compound; symmetry; system; theory; remark; volume [A^3/atom]; observed
Pd3Zn; Pm-3m; -0.75% biaxial strain in the (001) plane; PET-OMAD-S (machine-learned potential); -; 14.2; -
Cu5Ge; R32; -; SevenNet-0 (machine-learned potential); -; 12.4; -
ordered Hf0.75Zr0.25Se2; P2/m; -; SevenNet-0+D3(BJ) (machine-learned potential); -; 24.5; -
marcasite-type osmium diantimonide; -; -; LDA; -; 20.7; volume 20.95 Å³/atom (diffraction)
Mg2Zn2S3Te; P3m1; -; PBEsol; -; 23.0; -
Sr3ZnO4; Cmmm; -; AM05; -; 15.4; -
GaSeBr; P2_1/m; -; LDA; -; 26.6; -
NaZn2GaO4; I-42m; +2% biaxial strain in the (110) plane; PBEsol+U; -; 11.9; -
SrLa2S2F4; I4/mmm; -; optPBE-vdW; -; 18.5; -
Ti3W2Al; P4/mmm; -; PET-OMat-S (machine-learned potential); -; 16.2; -
Ca4CuAu3Ga2; Cm; -; HSE12s; -; 23.1; -
Co6Zn3Si2Ge; Cmmm; -; rMS-RPBEl; -; 11.1; -
AlPSiS; P3m1; -; PET-MAD-S 1.6+D3(BJ) (machine-learned potential); -; 21.0; -
Fe2Ni3Pt; P4/mmm; -; HSEsol; doubtful: it relaxed to a cell whose proportions differ from the given one's by over 8%; 12.0; -
Ti6BSb2; P-62m; -; LDA; -; 15.9; -
InGa5ScSb7; R3m; -; SG4; -; 30.1; -
Pd2CuIn; I4/mmm; -; HSE06; -; 15.4; -
Sc2MnAgC; P4/mmm; +0.5% uniaxial strain along [001]; MACE-MPA-0 (machine-learned potential); -; 15.9; -
Ti2TaNbCu8; C2/m; -; HSE06; -; 13.4; -
YTiO; P4/nmm; -; TM; -; 15.4; -
chalcopyrite beryllium silicon nitride; -; +0.75% biaxial strain in the (100) plane; r2SCAN; -; 8.4; unstrained BeSiN2 (Pna21): volume 8.36 Å³/atom (diffraction)
Ag2CdPbS2Se2; Fmm2; -; r2SCAN-L; -; 27.4; -
silver zinc phosphate (AgZnPO4); I-4; +0.8% biaxial strain in the (001) plane; r2SCAN+D3(BJ); -; 14.0; unstrained AgZnPO4 (P21/c): volume 14.08 Å³/atom (296 K, diffraction)
Mg2Hg2S3Te; Cmmm; -; PET-OMat-S (machine-learned potential); -; 22.1; -
Pb2MgSSe2; Imm2; -; SevenNet-l3i5 (machine-learned potential); -; 26.0; -
half-Heusler MgAuSn; -; -; SevenNet-l3i5 (machine-learned potential); -; 23.1; volume 21.95 Å³/atom (diffraction)
BaLaHf2O6; P4/mmm; -; optPBE-vdW; -; 14.5; -
ordered Cd0.75Hg0.25Se; I-42m; -; r2SCAN0; -; 28.6; -
Ti3Ru2In3; P-62m; -; HSE06; -; 17.4; -
InAl2PAs2; Immm; -; PET-OMat-S (machine-learned potential); -; 19.5; -
VMo2N3; R32; -; WC; -; 9.5; -
Sr2BiSbO6; R-3; at 4 GPa; r2SCAN+SOC; -; 14.4; -